Computed values

r2SCAN predicts that wurtzite aluminum nitride (P6<sub>3</sub>mc) (cell parameters taken from WN) has a softest optical mode frequency at q = 0 (negative if unstable) of 106.8 1/cm.
PBE gives PZO (PbZrO<sub>3</sub>) (I4/m) a lattice parameter along the a axis of 13.43 Å, a cell length c of 3.993 Å, a crystallographic density D<sub>x</sub> of 6.386 g cm⁻³, an avg. NN distance r<sub>NN</sub> of 2.039 Å and a closest interatomic contact involving lead of 2.245 Å. When PbZrO3 (Pbam) is measured, the density is 8.3 g/cm³.
SevenNet-0 (machine-learned potential) predicts that HfTiSr<sub>2</sub>O<sub>6</sub> (P4/mmm) has a cell volume per atom of 13 A^3/atom.
LDA predicts that FeGaO<sub>3</sub> (R-3) has a net spin moment of 0.0 μB per atom. Measurements on FeGaO3 (orthorhombic Pc2_1n, Pna21) find a saturation moment per atom of 0.09 μB (ceramic, 5 K, vibrating sample magnetometry).